Calculated properties

PbAt2, isolated sheet, 2L, parallel, top-layer At over bottom-layer Pb / SCAN+rVV10 / ionisation energy 5.97 eV
Zn6CuGaTi4 (P2/m, monoclinic), SL with (m, n) = (1, 1) / DFT (LDA) / calculated band-gap energy 0.00 eV
CVMo (P3m1, trigonal), SL with (m, n) = (3, 3) / AM05 / calculated band-gap energy 0.00 eV; vs lab value: CVMo (hexagonal): band gap = 0 eV (a metal, no gap)
ordered Sn0.5Si0.5O2 (Cmmm, orthorhombic) / DFT-HSE06 / calculated band-gap energy 4.11 eV
cubic NbBaO3 / DFT-PBEsol / enthalpy of formation -2.97 eV/atom
AgYMgLi (I-4m2, tetragonal), SL with (m, n) = (3, 3) / DFT-HSE06 / enthalpy of formation -0.10 eV/atom
W2NbTiC3 (P2/m, monoclinic), SL with (m, n) = (2, 2) / DFT-r2SCAN / mean atomic volume 11.6 Å^3/atom
Al2Co2Ru2NbTa (P-4m2, tetragonal), SL with (m, n) = (1, 1) / PBEsol+DMFT / largest paramagnetic-state d-shell local moment at long times 0.595 μB / largest instantaneous d-shell magnetic moment 1.683 μB / quasiparticle mass enhancement 1.786
PtNiLa2Ge4 (Amm2, orthorhombic), SL with (m, n) = (1, 1) / SevenNet-l3i5 (machine-learned potential) / mean atomic volume 20.6 Å^3/atom
CsRbCd2Sb2 (P4mm) / DFT-PBEsol / Debye temperature from elastic constants 139.7 K
CuNiPtFe (I-4m2, tetragonal) / MS1 / magnetic moment 1.03 Bohr magnetons per atom
BiScBa2N6 (P4/mmm, tetragonal), SL with (m, n) = (1, 1) / DFT-PBEsol / mean atomic volume 15.8 Å^3/atom
SnAlTa3Zr (Amm2, orthorhombic), SL with (m, n) = (2, 2) / DFT-PBEsol / N(E) within ~0.4 eV of E_F 0.652 states/eV per atom
CuPdTe2Se2 (P2/m, monoclinic), SL with (m, n) = (1, 1) / LDA (VWN) / N(E) within ~0.4 eV of E_F 0.539 states/eV per atom
AlB2-type CrB2 (P6/mmm) / LDA+SOC / magnetic moment 0.00 Bohr magnetons per atom
SnTiS4 (P-4m2, tetragonal), SL with (m, n) = (2, 2) / PET-OMat-S (machine-learned potential) / enthalpy of formation -0.79 eV/atom
Ti3Ta (Pmmn) / DFT (LDA) (remark: doubtful: it includes the strain energy of another functional's geometry) / enthalpy of formation 0.10 eV/atom
lutetium oxybromide (LuOBr), isolated sheet / HISS+SOC / ionisation energy 8.23 eV
rock-salt magnesium selenide (Fm-3m, cubic) / DFT-PBEsol / enthalpy of formation -1.26 eV/atom; vs lab value: formation enthalpy = -1.41 eV/atom (NaCl type (B1), 298 K)
RhIrMoTa (Pmmm, orthorhombic) / DFT-PBEsol / mean atomic volume 14.9 Å^3/atom
U2BiSbTe2 (P21/m), 2 + 2 superlattice / DFT-r2SCAN / enthalpy of formation -0.90 eV/atom
Al4WCrTi4 (P4/m, tetragonal) / OFR2 / N(E) within ~0.4 eV of E_F 0.697 states/eV per atom / spin polarization near the Fermi level -16.26 % / highest spin moment of any atom 3.213 μB
Sn2Ir2SeS (Pc, monoclinic), SL with (m, n) = (2, 2) / r2SCAN+SOC / enthalpy of formation -0.47 eV/atom
C15 V2Ta / vdW-DF2 / mean atomic volume 15.9 Å^3/atom; vs lab value: volume = 15.29 Å³/atom (diffraction)
TiZrCl4Br4 (P2, monoclinic), SL with (m, n) = (1, 1) / HSE06+D3 / average distance between Ti and its 6 nearest neighbours 2.419 Å
Pt2SrGeSi (P4/nmm, tetragonal) / PET-MAD-S 1.6 (machine-learned potential) / compression modulus 106 GPa
PbSn2GaIr4 (P-6m2, hexagonal), SL with (m, n) = (1, 1) / AM05 / N(E) within ~0.4 eV of E_F 0.494 states/eV per atom
ZnMg3Se2S2 (Cmm2, orthorhombic), SL with (m, n) = (1, 1) / DFT-PBEsol / onset of the high-absorption region (α ≥ 10/μm) 3.534 eV / reflectivity at 589 nm 18.59 % / real part of the complex refractive index at 589 nm 2.516 / Im(ñ) at 589 nm 0.001 / real part of the complex refractive index at 193 nm 2.260 / Im(ñ) at 193 nm 1.663
Sc4As2BiSb (R-3m, rhombohedral), SL with (m, n) = (1, 1) / PET-OMat-S (machine-learned potential) / compression modulus 71 GPa
Co6AlGa (P4/nmm), 2 + 2 superlattice / MACE-MPA-0 (machine-learned potential) / mean atomic volume 11.5 Å^3/atom
GaInAg2Pt4 (P4/mmm, tetragonal), SL with (m, n) = (1, 1) / WC (remark: doubtful: it includes the strain energy of another functional's geometry) / enthalpy of formation -0.32 eV/atom
Ca2In2S5, sheet, two layers, parallel, S over S / HSE06+D3 / calculated smallest valence-to-conduction band gap at the same k-point 1.858 eV / binding energy per unit area between the two layers 0.122 J m-2